## ZnSnMg₂O₄ [I4mm]
PBEsol results
V/N: 11.6 Å3/atom

## AlCo₂CuO₄ [C2/m], +1.5% isotropic strain within the (001) plane
TPSS results
density of states within about 0.2 eV of the Fermi energy: 0.315 states/eV per atom
energy relative to the unstrained structure: 4.574 meV/atom
mean in-plane stress σ∥ (positive = tensile): 5.178 GPa

## SnGeSiN₄ [P2₁/m], -3% isotropic strain within the (001) plane
MACE-MPA-0+D3(BJ) (machine-learned potential) results
energy relative to the unstrained structure: 18.43 meV/atom
mean in-plane stress σ∥ (positive = tensile): -7.777 GPa

## RbF [Fm-3m]
SCAN results
modulus of rigidity (Hill average): 14.66 GPa
polycrystalline Young's modulus (Hill): 38.16 GPa
elastic modulus C11: 69.54 GPa
elastic modulus C12: 13.36 GPa
elastic modulus C44: 9.18 GPa
experiment: shear modulus = 13 GPa (rocksalt), Young's modulus = 33.35 GPa (NaCl structure, polycrystal, 298 K, Voigt-Reuss-Hill average of single-crystal constants, from single-crystal elastic constants), C11 = 55.25 GPa (300 K), C12 = 13.95 GPa (300 K), C44 = 9.25 GPa (rocksalt)

## KCeTiO4 [P4/nmm]
PBEsol results
density ρ: 5.043 g/cm³
average nearest-neighbor distance: 2.077 angstrom
lattice parameter a: 3.812 angstrom
lattice constant c: 13.19 angstrom
⟨dNN⟩ (Ce site, 9-fold coordination): 2.549 angstrom

## GaN (gallium nitride) [P6₃/mmc]
PBE results
K0: 137 GPa
experiment: GaN (wurtzite, P63mc): bulk modulus = 203 GPa

## Ti₂CN [R3̄m]
SevenNet-l3i5 (machine-learned potential) results
lowest Γ-point phonon frequency excluding acoustic modes (imaginary reported as negative): 196.5 1/cm

## IrAsS [Pmn2₁]
LDA results
V/N: 16.5 Å3/atom

## TiSi2-type titanium digermanide, -0.75% isotropic strain within the (001) plane
LDA results
calculated energy band gap: 0.00 eV
experiment: unstrained TiGe2 (Fddd): band gap = 0 eV (metallic, no gap)

## SnSi₅Ge₆ [P4̄m2], applied [110]–[001] shear of +1.12%
PBEsol results
energy relative to the unstrained structure: 0.528 meV/atom
shear stress component: 0.670 GPa

## ZrHf₅N₆ [P6̄m2], -2% isotropic strain within the (0001) plane
LAK results
density of states within about 0.4 eV of the Fermi energy: 0.246 states/eV per atom

## ordered Mg₀.₂₅Zn₀.₇₅S₀.₅Se₀.₅ [Pm], applied [001]–[100] shear of +3.6%
RPBE results
calculated energy band gap: 1.67 eV

## Al₃As₂Sb [P3m1], +0.5% isotropic strain within the (0001) plane
PBEsol results
V/N: 25.1 Å3/atom

## Al₂CO (aluminum monoxycarbide) [P6̄m2], at a pressure of 9 GPa
PBEsol results
volumetric strain: -4.503 %

## L12 Pd₃La
PBE results
isotropic aggregate VP: 4.131 km/s
aggregate shear-wave velocity VS: 2.152 km/s
Debye temperature (elastic): 267.5 K

## Ga2AlSbAs2 [Cm], -2% biaxial strain in the (001) plane
PBEsol results
V/N: 24.2 Å3/atom

## GeMoAs₂F₄ [Amm2]
PBE+D2 results
calculated smallest valence-to-conduction band gap at the same k-point: 0.878 eV

## ordered Sn₀.₅Ge₀.₅ [Fm3̄m]
PET-MAD-S 1.6 (machine-learned potential) results
isotropic aggregate VP: 3.592 km/s
aggregate shear-wave velocity VS: 1.974 km/s
Debye temperature (elastic): 227.3 K

## MgZnTe2 [P3m1]
PBE+U results
V/N: 31.8 Å3/atom

## InS (indium monosulfide) [C2/m]
PBE+D3(BJ) results
V/N: 22.9 Å3/atom
experiment: InS (Pnnm): volume = 23.29 Å³/atom (diffraction)

## AlBN2 [Pmmn], at 4 GPa
rev-vdW-DF2 results
maximum distance from B to its first-shell neighbors: 1.538 angstrom
volumetric strain: -6.502 %

## hexagonal Na3Sb [P63/mmc], at 8 GPa
r2SCAN results
V/N: 23.0 Å3/atom
experiment: Na3Sb (P63/mmc) at ambient pressure: volume = 29.48 Å³/atom (diffraction)

## InBPSb [Pmm2]
PBEsol results
calculated energy band gap: 0.00 eV

## carrollite (copper cobalt sulfide), -0.8% isotropic strain within the (001) plane
PET-OMat-S (machine-learned potential) results
V/N: 15.1 Å3/atom
experiment: unstrained CuCo2S4 (Fd-3m): volume = 15.14 Å³/atom (diffraction)

## NbHfC₂ [P4/mmm]
r2SCAN results
formation energy per atom: -0.95 eV per atom

## NaBrF [I4/mmm]
PET-MAD-S 1.6+D3(BJ) (machine-learned potential) results
formation energy per atom: -1.98 eV per atom

## SiGe [I212121]
r2SCAN results
K0: 85 GPa

## rock-salt CaS [Fm-3m]
PBEsol results
calculated energy band gap: 2.16 eV
experiment: band gap = 4.41 eV

## TiO2 [P3221]
PET-OMAD-S (machine-learned potential) results
lowest Γ-point phonon frequency excluding acoustic modes (imaginary reported as negative): 31.85 1/cm

## LuAuSn [F-43m]
PBEsol results
νH: 0.293
isotropic aggregate VP: 3.752 km/s
aggregate shear-wave velocity VS: 2.028 km/s
Debye temperature (elastic): 234.9 K

## antiperovskite InLa₃N
SevenNet-l3i5 (machine-learned potential) results
lowest Γ-point phonon frequency excluding acoustic modes (imaginary reported as negative): 45.92 1/cm

## Hf2S3Se [P3m1], +3% biaxial strain in the (0001) plane, other dimensions held
r2SCAN+rVV10 results
calculated energy band gap: 1.23 eV